DFT results

Crystal; Symmetry; System; Method; Remark; Highest Γ-point phonon frequency [1/cm]; observed
Ga2AlAs3; P3m1, trigonal; -; LDA; without LO-TO splitting; 372; -
gamma-TiCu; P4/nmm, tetragonal; at 4 GPa; EAM (force field); without LO-TO splitting; 284; -
ZrN; P63/mmc, hexagonal; -; PET-OMAD-S (machine-learned potential); without LO-TO splitting; 631; -
BaFe2HfO6; P4/mmm; -; PET-OMat-S (machine-learned potential); without LO-TO splitting; 796; -
LuAgS2; I41/amd, tetragonal; -; PET-OMat-S (machine-learned potential); without LO-TO splitting; 288; -
Sb2SeTe2; -; 2D sheet; PET-MAD-S 1.6 (machine-learned potential); without LO-TO splitting; 198; -
trigonal Se; P3121, trigonal; -; PBE; without LO-TO splitting; 226; highest zone-centre phonon 233 cm⁻¹ (trigonal, vibrational spectroscopy)
hcp Cd; -; at 4 GPa; PET-OMat-S (machine-learned potential); without LO-TO splitting; 146; -